First-principles data

Task: estimate the LDA result for L12 Ir3V (at 9 GPa) (remark: doubtful: differences from other cells or methods may come from unequal k-meshes, smearings or other settings; without LO-TO splitting).
Answer: highest zone-center phonon frequency 198 cm-1

Q: What does PET-OMat-S (machine-learned potential) give for MoPbSe4 (I4_1/a) (remark: without LO-TO splitting)?
A: The highest zone-center phonon frequency is 323 cm-1.

Task: estimate the PBEsol result for δ′-NNb (+1.5% uniaxial strain along [1-100]) (remark: without LO-TO splitting).
Answer: highest zone-center phonon frequency 656 cm-1

Q: What does HSE06 give for In2O3 (C2/m) (-1.5% uniaxial strain along [100]) (remark: without LO-TO splitting)?
A: The highest zone-center phonon frequency is 667 cm-1.
As measured, In2O3 (Ia-3) has a highest zone-centre phonon of 636 cm⁻¹ (at 10 K, by Raman spectroscopy, on a single crystal).